First-principles data

| formula | symmetry | case | method | remark | result | measured |
|---|---|---|---|---|---|---|
| Ge1 La1 Pt1 Si1 | Cmcm, #63 | - | GGA-PBEsol | - | volume per atom 19.9 Å3/atom | - |
| Co1 Fe1 Ni4 Pt4 | P4mm, #99 | - | PBEsol+DMFT | - | calculated band gap 0.00 eV | - |
| Ga1 I4 Na3 | I4/mmm, #139 | -1.5% uniaxial strain along [110] | HSE | - | calculated band gap 2.67 eV | - |
| Au5GaP | P4/mmm | - | MACE-MPA-0 (machine-learned potential) | - | incompressibility 92 GPa | - |
| Co2Ag3Ni3 | Amm2 | - | EAM (force field) | - | lowest ω_opt(Γ) (< 0 if imaginary) 78.77 cm-1 | - |
| Al5 As4 In2 Sb3 | R3m, #160 | - | LDA | - | calculated band gap 0.00 eV | - |
| Ag1 Al6 Co1 Ru2 | Amm2, #38 | at 5 GPa | GGA-PBEsol | - | calculated band gap 0.00 eV | - |
| C1 N4 Sc5 | I4/m, #87 | - | PET-OMAD-S (machine-learned potential) | - | elastic stiffness c44 129.7 GPa; isotropic Poisson ratio (VRH) 0.215; longitudinal acoustic velocity (polycrystalline average) 9.317 km/s; transverse sound velocity v_t of the polycrystalline aggregate 5.614 km/s; Debye temperature from elastic constants 822.1 K | - |
| B1 InN | - | -1.6% biaxial strain in the (001) plane | GGA-PBEsol | - | lowest ω_opt(Γ) (< 0 if imaginary) 207.7 cm-1 | - |
| Au5 Ru4 | I4/mmm, #139 | - | HSE | - | volume per atom 15.7 Å3/atom | - |
| Pd1 S1 | P6_3/mmc, #194 | +2% biaxial strain in the (0001) plane | MACE-MPA-0 (machine-learned potential) | without LO-TO splitting | ω_max(Γ) 197 cm-1 | unstrained Pd1 S1 (tetragonal Pd1 S1, P42/m): highest zone-centre phonon 400.1 cm⁻¹ (ceramic, 10 K, Raman scattering) |
| metacinnabar (HgS) | - | -3.6% uniaxial strain along [111], other dimensions held | HSE | - | calculated band gap 0.44 eV | HgS (F-43m): optical gap 0.54 eV (film, absorption edge from transmission and reflection) |